2H-CuO2Y in P63/mmc, +2.4% equibiaxial strain in (10-10)
functional: PBEsol
strain energy per atom: 12.75 meV/atom
⟨σ∥⟩ (tension positive): 5.871 GPa

CdRhCl6 in R-3
functional: PBEsol
heat of formation: -0.70 eV per atom

O8VW3 in Pmmn
functional: PBEsol
remark: doubtful: the cells may differ in a second way, such as a distortion that only some of them made, so their differences needn't come from the stated change
energy relative to the Immm ordering: -14.88 meV/atom

BaO7Sn2Zr in C2
functional: r2SCAN
CBM effective mass: 0.46 m_e

C14H24CoN2O15As4 in C2/c
functional: TASK
magnetic moment per atom: 0.05 μB/atom

GeTa in Fm-3m
functional: WC
average volume per atom: 17.7 Å3/atom

Zn4S2SeTe in Pm, -2.4% biaxial strain in the (001) plane
functional: r2SCAN
average volume per atom: 21.9 Å3/atom

H3KPt in P63/mmc
functional: rVV10
theoretical energy band gap: 0.00 eV

LaCr2Si2 in I4/mmm
functional: PBEsol
remark: not the ground state
heat of formation: -0.33 eV per atom

h-ZrRuP in P-62m
functional: AM05
density of states within about 0.2 eV of the Fermi energy: 0.629 states/eV per atom

C7H6N4Se in P-1
functional: HSE06+D3
theoretical energy band gap: 2.77 eV

CsHfBr3 in P63/mmc
functional: LDA
theoretical energy band gap: 0.00 eV

C15 Al2U
functional: PBEsol
average volume per atom: 18.4 Å3/atom

PtSe3TeV in Cm, (100)-plane biaxial strain: +3%, cell clamped out of plane
functional: r2SCAN+D3(BJ)
average nearest-neighbor distance: 2.506 Å
shortest Te–X distance (X in the first shell): 2.645 Å
longest Te–X distance (X = first-shell neighbor): 2.811 Å

Ag6O7Si2 in P2/c
functional: evGW0@r2SCAN
theoretical smallest direct gap: 1.893 eV

rock-salt NY in Fm-3m, +0.75% strain applied along the [001] axis
functional: HSE06
theoretical smallest direct gap: 1.534 eV
strain energy per atom: 0.736 meV/atom
σ (uniaxial, tension positive): 2.133 GPa
measured: unstrained NY (Fm-3m): smallest direct gap 1.45 eV (powder, optical absorption edge)